- B4P3N in P-43m, cubic: DFT (PBEsol) volume 10.0 Å³/atom
- Hf2VN3 in P-3m1, trigonal: PET-OMAD-S (machine-learned potential) shear modulus (Hill average) 129.4 GPa, Young's modulus (Hill average) 332.4 GPa, elastic constant C11 402.6 GPa, elastic constant C12 162.4 GPa, elastic constant C13 198.1 GPa, elastic constant C33 391.0 GPa
- B1 NbC, external pressure of 7.5 GPa: DFT (PBEsol) lattice constant a 4.417 Å, density 8.088 g/cm³, mean distance to the nearest neighbour 2.208 Å, shortest distance from Nb to its first shell of neighbours 2.208 Å, longest distance from Nb to its first shell of neighbours 2.208 Å, change in volume -2.212 % [observed: NbC (cubic, Fm-3m) at ambient pressure: density 7.82 g/cm³ (theoretical (fully dense)); NbC (rock salt, Fm-3m) at ambient pressure: a = 4.477 Å]
- NaNCO in R3m, -1% biaxial strain in the (0001) plane: optB88-vdW electron effective mass 0.64 m_e
- rhombohedral SnTe: DFT (PBEsol) bulk modulus 47 GPa [observed: SnTe (Fm-3m): bulk modulus 37.8 GPa (isotropic average of measured elastic constants)]
- RuCuAl in I4mm, tetragonal: DFT (PBE) calculated band gap 0.00 eV
- BaAu2S2 in I4/mmm: DFT (PBE) lowest optical phonon at the zone centre (negative if imaginary) -104.4 cm⁻¹
- PdZnF6 in R-3, rhombohedral: DFT (PBEsol) density 4.878 g/cm³, mean distance to the nearest neighbour 1.934 Å, lattice constant a 4.977 Å, lattice constant c 13.61 Å, mean distance from the Zn site to its 6 nearest neighbours 2.014 Å [observed: density 4.9 g/cm³ (LiSbF6 type, X-ray), a = 4.95, c = 13.69 Å (LiSbF6 type)]
- Na4Br3F in Pm-3m: DFT (PBEsol) mean electronic relative permittivity 2.667, long-wavelength refractive index (mean over directions) 1.633, birefringence (extraordinary less ordinary index) 0.000
- Hf3VN4 in Pm-3m, cubic: HSE06 hybrid DFT (remark: not the ground state) largest spin moment on one atom 2.032 μB
- β-NaN3: PET-OMAD-S (machine-learned potential) (remark: without LO-TO splitting) highest zone-center phonon 2196 cm-1
- WSiC2 in P3m1, trigonal: DFT (PBEsol) formation energy 0.29 eV/atom
- rocksalt HfC: DFT (PBEsol) density of states within about 0.2 eV of the Fermi level 0.145 states/eV per atom, Drude plasma energy (mean over directions) 3.555 eV, resistivity times mean free path, ρλ (mean over directions) 27.04 10⁻¹⁶ Ω m²
- GaBP2 in P-4m2, tetragonal: PET-OMat-S (machine-learned potential) volume 15.9 Å³/atom
- Hf2CO in R-3m, rhombohedral: DFT (PBEsol) formation energy -1.82 eV/atom
- β-PbF2: DFT (PBEsol) (remark: doubtful) hole mass (harmonic mean over directions) 4.838 m_e